## hematophanite (Pb4Fe3O8Cl), pressurized to 6 GPa
r²SCAN results
volume: 14.0 Å³/atom
expt.: Pb4Fe3O8Cl (P4mm) at ambient pressure: volume 14.70 Å³/atom (diffraction)

## Mn2Ni3 (I4/mmm, no. 139)
GGA-PBEsol results
remark: not the ground state; doubtful: it relaxed to a cell whose proportions differ from the given one's by over 8%
net magnetic moment: 1.55 μB/atom